DFT results

A two-dimensional crystal of plumbous bromide (PbBr2) (space group R-3m, rhombohedral) (2-layer-thick film) was studied in HSE06@PBE, where its calculated minimum direct energy gap equals 3.618 eV. In the lab, bulk PbBr2 (Pnma) shows an optical gap of 3.93 eV (8 K, two-photon excitation spectroscopy). Within DFT-r2SCAN, the (1 1 0) face of 3C-aluminium nitride (slab thickness = 6.2 Å) is found to have a calculated energy band gap of 2.97 eV. Measurements on bulk AlN (zincblende, F-43m) find a band gap of 5.4 eV (indirect). Within PBEsol0, Si6CN7 (space group P1, triclinic) (close dopant pair) (remark: doubtful) is found to have a net spin magnetic moment per cell of 2 μ_B. Within DFT-PBE, a neutral Zr vacancy in AlB2-type zirconium boride (24-atom host supercell) is found to have an average nearest-neighbor outward relaxation at the defect site of -0.004 Å and a maximum host-atom displacement of 0.015 Å. ordered Sn0.875Ge0.125 (space group P-43m, cubic) was studied in DFT-PBE, where its a-axis lattice constant equals 6.546 Å, its crystal density equals 5.349 g/cm3, its mean nearest-neighbour (NN) spacing equals 2.788 Å and its mean bond length at the Ge site for 4-fold coordination equals 2.741 Å. The (1 0 0) face of ordered Sn0.5Ge0.5O2 (space group Cmmm, orthorhombic) (slab thickness = 6.5 Å) was studied in DFT-PBE (remark: doubtful: it includes the strain energy of another functional's geometry), where its surface energy equals 0.78 J m-2. Within DFT-HSE06, PrH3O3 (space group P63/m) is found to have a max. atomic spin moment ms of 1.899 μ_B. Within DFT-PBEsol, Ag2Al5 (space group R-3m, rhombohedral) is found to have a D(E) averaged from about 0.4 eV below to about 0.4 eV above EF of 0.358 states/eV per atom.